Computed values

## ThSi2-type BaGe2
r²SCAN0 results
volume: 28.0 Å³ per atom
experiment: volume 27.93 Å³/atom (diffraction)

## spinel ZnCr2O4
MS2 results
volume: 10.3 Å³ per atom
experiment: volume 10.32 Å³/atom (298 K, diffraction)

## enargite-type Cu3PS4
DFT-PBEsol results
lattice parameter a: 7.157 Å
cell parameter along the b axis: 6.241 Å
c-axis length: 5.991 Å
experiment: a = 7.282, b = 6.339, c = 6.075 Å (diffraction, on the paper's own axes)

## rock-salt MnO
MS2 results
remark: without LO-TO splitting
highest phonon wavenumber at q = 0 (without LO–TO splitting): 222 1/cm
experiment: highest zone-centre phonon 292 cm⁻¹ (antiferromagnetic, rhombohedrally distorted rocksalt, single crystal, 5 K, far-infrared reflectivity)

## Sr2SnSe5 (P21212)
DFT-PBEsol results
theoretical E_gap: 0.87 eV

## Mo2S3 (P2_1/m, no. 11)
r²SCAN+rVV10 results
magnetic moment per atom: 0.03 μB/atom

## BaCuSeF (P4/nmm)
revPBE results
lattice parameter a: 4.301 Å
c-axis length: 9.338 Å
experiment: a = 4.239, c = 9.122 Å

## LaTe3 (Cmcm)
optB88-vdW results
formation energy: -1.11 eV per atom

## IrSn2 (Fm-3m)
r²SCANh results
volume: 21.2 Å³ per atom
experiment: volume 21.22 Å³/atom (diffraction)

## tetragonal CsPb2Br5 (I4/mcm), on the r2SCAN+rVV10 structure
HSE06 with spin-orbit coupling results
theoretical E_gap: 3.27 eV
experiment: optical gap 3.4 eV (tetragonal layered, single crystal, UV-vis absorption)

## distorted rutile MoO2
DFT-r2SCAN results
lattice parameter a: 5.543 Å
cell parameter along the b axis: 4.877 Å
c-axis length: 5.641 Å
beta: 120.18 °
experiment: a = 4.86, c = 2.79 Å (distorted rutile, rutile-type tetragonal cell of distorted structure, on the paper's own axes)

## Heusler Ni2TiGa
DFT-PBEsol results
magnetic moment per atom: 0.00 μB/atom

## orthorhombic PbHfO3 (Pbam, no. 55)
DFT (LDA) results
formation energy: -2.82 eV per atom

## Zn2MoO4(TeO3) (P2_1, no. 4), using the r²SCAN-relaxed structure
G0W0 from HSE06 results
theoretical E_gap: 6.12 eV

## CdCl2 (R-3m, no. 166)
DFT-PBEsol results
lattice parameter a: 3.820 Å
c-axis length: 18.748 Å
experiment: a = 3.854, c = 17.46 Å (hexagonal)

## cubic antiperovskite MgNi3C
r²SCAN+rVV10 results
volume: 10.8 Å³ per atom

## Rb2In2(Te4O10)(TeO3)2 (P-1, no. 2)
DFT-PBE results
volume: 18.5 Å³ per atom
experiment: volume 17.27 Å³/atom (298 K, diffraction)

## CdI2-type TiCl2
B3LYP results
remark: it relaxed far from the starting structure; in its own antiferromagnetic order
magnetic moment per atom: 0.00 μB/atom

## Mn5Si3-type Zr5Si3 (P63/mcm)
r²SCANh results
lattice parameter a: 7.987 Å
c-axis length: 5.559 Å
experiment: a = 7.885, c = 5.558 Å (Mn5Si3 type)

## orthorhombic ZnGeN2 (Pna21)
AM05 results
volume: 11.3 Å³ per atom
experiment: volume 11.40 Å³/atom (diffraction)

## Li2GeO3 (Cmc2_1, no. 36), using the r²SCAN-relaxed structure
r²SCAN with independent particles and HSE06's gap, at long wavelengths results
refr. index: 1.67
n_max − n_min: 0.0279
experiment: refractive index 1.73 (orthorhombic, at 589 nm, single value)

## Mg2Cu (Fddd, no. 70)
vdW-DF2 results
formation energy: -0.17 eV per atom
experiment: formation enthalpy -28.8 kJ/mol (298 K)

## Co2Al5 (P6_3/mmc, no. 194)
AM05 results
volume: 13.4 Å³ per atom
experiment: volume 13.67 Å³/atom (diffraction)

## NdVO4 (I4_1/amd, no. 141)
vdW-DF-cx results
volume: 14.4 Å³ per atom
experiment: volume 14.39 Å³/atom (diffraction)

## InN
MS2 results
longitudinal elastic wave velocity: 5.46 km s⁻¹
transverse speed of sound: 2.75 km s⁻¹
T_Debye: 367 K
experiment: Debye temperature 660 K (wurtzite, calorimetric, calorimetry)

## AuCd-type MoPt
rVV10 results
volume: 15.8 Å³ per atom

## FePS3 (C2/m, no. 12)
rVV10 results
volume: 19.6 Å³ per atom
experiment: volume 19.57 Å³/atom (diffraction)

## orthorhombic Sb2Se3 (Pnma, no. 62), structure relaxed with r2SCAN+rVV10
mBJ results
theoretical E_gap: 1.25 eV
experiment: band gap 1.29 eV (orthorhombic, (Sb4Se6)n ribbons along c, single crystal, 300 K, optical absorption)

## Nb4AlC3 (P63/mmc)
revTPSS results
lattice parameter a: 3.131 Å
c-axis length: 24.235 Å
experiment: a = 3.123, c = 24.109 Å (413 MAX phase)

## PdH (Fm-3m, no. 225)
r²SCAN+rVV10 results
formation energy: -0.08 eV per atom

## K2EuSiSe5 (P2_1/c, no. 14)
LAK results
Eu spin moment: 6.90 μ_B

## beta-pyrochlore RbOs2O6
DFT-HSE06 results
volume: 14.3 Å³ per atom
experiment: volume 14.37 Å³/atom (300 K, diffraction)